DFT results

## Al₃NPAs (No. 156), (0001)-plane biaxial strain: +1%
r2SCAN results
strain energy per atom: 2.195 meV/atom
average in-plane stress (σ_xx + σ_yy)/2 (tensile > 0): 1.982 GPa

## LiPt₇ (No. 225)
LDA results
cell volume per atom: 14 Å³ per atom
experimental value: volume 14.41 Å³/atom (diffraction)

## Li2Mg (Cmcm)
PET-OMat-S (machine-learned potential) results
G_Hill: 8.13 GPa
isotropic Young's modulus in the Voigt–Reuss–Hill (VRH) scheme: 21.46 GPa
ν_H: 0.320
isotropic aggregate V_P: 5.438 km/s
isotropic aggregate V_S: 2.797 km/s
Debye temperature from elastic constants: 341.6 K

## Mo₃SnS₈ (No. 187), (0001)-plane biaxial strain: +1%
LDA results
DOS within ~0.4 eV of E_F: 0.089 states/eV per atom

## ordered Mo₀.₅W₀.₅Te₂ (No. 12)
optB88-vdW results
calculated lowest direct bandgap: 0.950 eV

## GeZrTiO₆ (No. 156)
PBE results
m_e*: 1.56 m_e

## ReAg₂Cl₆ (No. 148)
rVV10 results
remark: not the ground state; doubtful
m_e*: 1.28 m_e

## alpha-cristobalite SiO2 (P41212), +1% biaxial strain in the (110) plane
optB86b-vdW results
calculated lowest direct bandgap: 5.686 eV
experimental value: unstrained SiO2 (P42/mnm): optical gap 8.75 eV (single crystal, 290 K, optical absorption threshold)

## ordered Sn₀.₅Ge₀.₅ (No. 13)
TPSS results
cell volume per atom: 23 Å³ per atom

## WSTe (No. 186)
rev-vdW-DF2 results
remark: doubtful: it includes the strain energy of another functional's geometry
formation energy: -0.4 eV/atom

## GeSb₂Se₂Te₂, freestanding sheet, -1.5% equibiaxial in-plane strain
RPBE results
calculated E_g: 0.5 eV

## Ca₂TaSnO₆ (No. 123)
LDA results
cell length a: 5.643 angstrom
lattice parameter c: 3.976 angstrom
theoretical density: 6.242 g/cm³
mean nearest-neighbour distance: 2.151 angstrom
distance from tantalum to the closest atom in its first coordination shell: 1.984 angstrom
distance from Ta to its farthest first-shell neighbor: 1.988 angstrom